[evGW0@r2SCAN] Cd1 Hg1 Mg4 Se6 (space group P1, #1): computed smallest direct gap = 2.995 eV
[DFT-PBEsol] Mg1 P1 Rb1 (space group P4/nmm, #129): elastic Debye temperature = 284.7 K
[DFT-r2SCAN] Hf3VO8 (space group Pm) (remark: doubtful: it includes the strain energy of another functional's geometry): formation energy = -3.4 eV per atom
[PBEsol+DMFT] Ag3 Cu1 O12 V4 (space group Immm, #71), -3% biaxial strain in the (001) plane: largest lasting moment of a d shell in the paramagnet = 0.702 μB, largest instantaneous moment of a d shell = 1.522 μB, mass enhancement of the quasiparticles = 2.382
[DFT-PBEsol] LaScO3 (space group Imma), on the lattice of LaYO3: computed band gap = 3.5 eV; vs experimental value: unstrained LaScO3 (Pnma): band gap 6.0 eV (onset of optical conductivity)
[SevenNet-l3i5 (machine-learned potential)] As2 Cr1 Cs1 S7 (space group C2, #5) (remark: not the ground state): volume = 30 Å³ per atom
[DFT-r2SCAN] Al2 In1 N4 Sc1 (space group P3m1, #156) (remark: doubtful: it includes the strain energy of another functional's geometry): formation energy = -1.2 eV per atom
[r2SCAN+D4] In2 S1 Se1 (space group P-6m2, #187), +2% biaxial strain in the (0001) plane: electron effective mass = 0.13 electron masses